| Compound | Symmetry | Case | Functional | Average volume per atom [Å3/atom] | observed |
|---|---|---|---|---|---|
| Ag<sub>5</sub>CuSn<sub>2</sub> | #6 | - | GGA-PBE | 18.9 | - |
| CsCl-type NiTi | - | - | RPBE | 14.1 | NiTi (P21/m): volume 13.68 Å³/atom (diffraction) |
| Zr<sub>3</sub>CN<sub>2</sub> | #139 | - | MACE-MPA-0 (machine-learned potential) | 12.5 | - |
| Ti3MoSi8 | Amm2 | - | DFT-LDA | 13.5 | - |
| LaLuAl<sub>2</sub>O<sub>6</sub> | #155 | - | SevenNet-0 (machine-learned potential) | 10.6 | - |
| SnPbSeTe | P4/mmm | -3% uniaxial strain along [001] | r²SCAN | 30.3 | - |
| AuBiCl<sub>4</sub> | #65 | - | rev-vdW-DF2 | 28.8 | - |
| Co<sub>3</sub>NiGe<sub>4</sub> | #146 | - | PET-OMat-S (machine-learned potential) | 12.6 | - |
| SrCdF<sub>4</sub> | #166 | under 8 GPa | GGA-PBEsol | 13.5 | - |
| ordered MoSe<sub>0.5</sub>Te<sub>1.5</sub> | #44 | +1% equibiaxial strain in (010) | rev-vdW-DF2 | 24.8 | - |
| ordered Hg<sub>0.8</sub>Cd<sub>0.2</sub>Se<sub>0.2</sub>Te<sub>0.8</sub> | #82 | - | GGA-PBEsol | 32.6 | - |
| LaBi3 | Pm-3m | - | GGA-PBEsol | 30.1 | - |